Crystal  Space group  System  Method  Remark  Result  measured
orthorhombic Hg4Se3S  Amm2  -  r2SCAN  -  longest center-to-vertex distance in the S coordination polyhedron 2.647 Å  -
orthorhombic SnPdSb2  Cmmm  -  r2SCAN-L  -  DOS within ~0.2 eV of EF 0.577 states/eV per atom; average Fermi velocity 7.337 10⁵ m/s  -
tetragonal LiIr2Zr  P4/mmm  -  r2SCAN  -  atomic volume 15.2 Å³ per atom  -
Ti2Nb2N3  I4/mmm  on the lattice of Ti2Mo2N3  HSE06  -  DOS within ~0.2 eV of EF 0.363 states/eV per atom  -
trigonal Al6PAs5  P3m1  -  r2SCAN  -  ΔHf -0.64 eV/atom  -
tetragonal In2Ag  P4/nmm  -  mBEEF  -  DOS within ~0.2 eV of EF 0.337 states/eV per atom  -
hexagonal PdPtLa2P2  P-6m2  (0001) biaxial strain, ε∥ = +2%, ε⊥ = 0  PET-OMat-S (machine-learned potential)  without LO-TO splitting  top zone-centre optical mode 228 cm⁻¹  -
rhombohedral HgCd3SeTe3  R3m  -  Stillinger-Weber (force field)  -  lowest ω_opt(Γ) (< 0 if imaginary) 33.12 cm⁻¹  -
hexagonal VNaCl3  P6_3/mmc  -  PBEsol  not the ground state; doubtful: it relaxed to a cell whose proportions differ from the given one's by over 8%  lowest ω_opt(Γ) (< 0 if imaginary) -85.07 cm⁻¹  -
MnAlPb  I4mm  -  HISS  doubtful: it relaxed to a cell whose proportions differ from the given one's by over 8%; without LO-TO splitting  top zone-centre optical mode 209 cm⁻¹  -
tetragonal InCu2Pt  P4/mmm  -  MACE-MPA-0 (machine-learned potential)  -  G_VRH 50.08 GPa; VRH Young's modulus 133.9 GPa; C11 185.6 GPa; C12 126.3 GPa; C13 109.8 GPa; C33 175.0 GPa  -
tetragonal AlGa2ZnBa  I-4m2  -  PBEsol  -  B0 58 GPa  -
trigonal PbRbSbCl6  P312  pressurized to 1 GPa  PET-OMat-S (machine-learned potential)  -  atomic volume 34.3 Å³ per atom  -
trigonal VNbZrN3  P-3m1  -  SevenNet-l3i5 (machine-learned potential)  -  atomic volume 10.5 Å³ per atom  -
CsCl-type InPd  -  uniaxial strain ∥ [110]: +1.6%  r2SCAN  -  atomic volume 17.5 Å³ per atom  -
hexagonal Ba3BPO3  P6_3/mmc  -  PBEsol+D3(BJ)  -  atomic volume 20.9 Å³ per atom  volume = 22.13 Å³/atom (diffraction)